DFT results

Task: estimate the PW91 result for a (10-10) film of Ru (about 7 Å thick, with Pt for the outermost Ru).
Answer: computed band gap 0.0 eV

Q: What does DFT (LDA) give for an ultrathin sheet of SnSSe in Cm (1 layer)?
A: The computed band gap is 0.8 eV.
In the lab, SnSSe (alloy, P-3m1) shows a band gap of 1.59 eV (nanostructure, diffuse reflectance).

Task: estimate the DFT (PBE) result for the (010) surface of AlBN2 in Cm (5.3 Å film).
Answer: computed band gap 1.9 eV

Task: estimate the DFT (LDA) result for an ultrathin sheet of MgIn2Se4 (magnesium indium selenide) in R-3m (2 layers).
Answer: computed band gap 0.3 eV

Task: estimate the SCAN result for 4H-gold.
Answer: computed band gap 0.0 eV
Experimentally, Au (phase not stated) has a band gap of 0 eV (a metal, no gap).

Task: estimate the HSE06@PBE result for the (11-20) surface of BaHgO2 (barium mercury oxide) in R-3m (4.2 Å film).
Answer: computed band gap 4.2 eV

Task: estimate the DFT (LDA) result for a sheet of WMoO6 in Pm (1 layer).
Answer: computed band gap 1.1 eV

Q: What does DFT (r2SCAN) give for the (0 1 0) surface of Sc2AlIn3N6 (scandium aluminum indium nitride) in C2/m (4.8 Å film)?
A: The computed band gap is 0.0 eV.

Task: estimate the hybrid DFT (HSE06) result for an ultrathin sheet of 2H-WSSe (3 layers).
Answer: computed band gap 0.9 eV
Experiment gives WSSe (P3m1) an optical gap of 1.9 eV (film, 1 layer, 0 K, photoluminescence).

Q: What does PW91 give for a (110) film of InP (about 8 Å thick, with Sb for the outermost P)?
A: The computed band gap is 0.6 eV.

Task: estimate the GLLB-SC result for the (0 1 0) surface of CdHg2Zn3Se6 (cadmium mercury zinc selenide) in Cm (19.0 Å film).
Answer: computed band gap 1.4 eV

Q: What does hybrid DFT (HSE06) give for the (11-20) surface of Mg4TeSe3 in R3m (8.7 Å film)?
A: The computed band gap is 3.2 eV.

Q: What does DFT (PBE) give for SnGeSe2 in Cmc21?
A: The computed band gap is 0.3 eV.

Task: estimate the PBE+rVV10L result for diamond-cubic Ge in Fd-3m.
Answer: computed band gap 0.0 eV

Task: estimate the DFT (LDA) result for Ga4N3Cl3 in Cm.
Answer: computed band gap 1.8 eV

Q: What does PBE0 give for SnHf2SiO8 in P-1?
A: The computed band gap is 5.5 eV.

Q: What does AM05 give for Pd6SiGe2 in P3?
A: The computed band gap is 0.0 eV.

Q: What does HSE06@PBE give for InGaN2 (indium gallium nitride) in P3m1?
A: The computed band gap is 1.4 eV.
In experiments on In0.5Ga0.5N (alloy, wurtzite, P63mc), the band gap is 1.75 eV (film, 295 K, optical absorption).

Task: estimate the hybrid DFT (HSE06) result for the (1 0 0) surface of SiGe in Pnma (9.8 Å film, hydrogen-capped).
Answer: computed band gap 1.4 eV
When Si0.5Ge0.5 (alloy, amorphous) is measured, the optical gap is 1.45 eV (film, hydrogenated a-Si,Ge:H, about 50 at.% Ge, glow discharge, Tauc plot).

Q: What does DFT (r2SCAN) give for In2SeS in P4/mmm?
A: The computed band gap is 0.0 eV.

Q: What does DFT (PBEsol) give for an ultrathin sheet of CdPbSn2Cl8 (cadmium lead tin chloride)?
A: The computed band gap is 2.7 eV.

Q: What does DFT (r2SCAN) give for the (010) surface of TaNb2C3 in Immm (6.7 Å film)?
A: The computed band gap is 0.0 eV.

Q: What does DFT (LDA) give for the (010) surface of Nb2AsP in Cm (8.5 Å film)?
A: The computed band gap is 0.0 eV.

Task: estimate the HSE06+D4 result for a sheet of γ-GaSe in R3m (1 layer).
Answer: computed band gap 3.0 eV
In the lab, GaSe (R3m) shows a band gap of 2.3 eV (film, doped, 3 layers, 77 K, Scanning tunnelling spectroscopy).